NbWS4 (space group Amm2, #38); GFN1-xTB (tight binding) (remark: doubtful: it relaxed to a cell whose proportions differ from the given one's by over 8%); compression modulus 58 GPa
Pt3Au2 (space group R-3m, #166); EAM (force field); compression modulus 185 GPa
ordered Cd0.8Hg0.2S0.2Te0.8 (space group R3m, #160); GGA-PBEsol; compression modulus 44 GPa
magnesium selenide (MgSe) (space group Cmc2_1, #36); PET-OMAD-S (machine-learned potential); compression modulus 49 GPa [experiment: MgSe (Fm-3m): bulk modulus = 62.8 GPa (powder, energy-dispersive X-ray diffraction under pressure)]